Computed values

Crystal  Symmetry  Functional  Volume [Å³/atom]  expt.
Mn3In5O12  P-6m2  r²SCAN  12.0  -
SrPbLa2Ni2Ru2O12  P-1  r²SCAN  12.2  -
TaNbSi2N6  P3m1  r²SCAN  11.8  -
MgZnMo2N4  R3m  r²SCAN  10.1  -
Zr3W2N3  P4/nmm  r²SCAN  13.1  -
Fr2KSb  F-43m  r2SCAN+rVV10  45.8  -
CoMnO2(BO3)  P2_1/c  r2SCAN+U  8.4  -
alpha-quartz-type FePO4  P3121  r2SCAN+U  13.8  volume = 13.94 Å³/atom (diffraction)
trirutile-type Al2TeO6  -  HSE  9.6  -
Y2CoTi2N5  Cmcm  r²SCAN  11.6  -
BaCoO2  P3_121  r2SCAN+U  16.8  volume = 16.62 Å³/atom (diffraction)
MnP2  Pnnm  r2SCAN+rVV10  13.4  -